{"formula": "ilmenite-type manganese metastannate", "case": "12 GPa", "xc": "DFT-PBEsol", "volume [Å³ per atom]": 11.2, "measured": "MnSnO3 (R-3) at ambient pressure: volume = 12.02 Å³/atom (diffraction)"}
{"formula": "tetragonal ordered W0.75Mo0.25O3", "sg": "P4mm, #99", "case": "4 GPa", "xc": "DFT-PBE", "remark": "doubtful", "electron effective mass [electron masses]": 0.23}
{"formula": "hexagonal Ti6BSi2", "sg": "P-62m, #189", "case": "(0001) biaxial strain, ε = +1%", "xc": "PET-OMAD-S (machine-learned potential)", "energy relative to the unstrained cell [meV/atom]": 2.316, "mean in-plane stress, positive in tension [GPa]": 2.595}
{"formula": "sodium hexachloroniobate (NaNbCl6)", "case": "two-dimensional structure, biaxially strained in plane by +3%", "xc": "HSE06@PBE", "computed smallest direct gap [eV]": 4.022}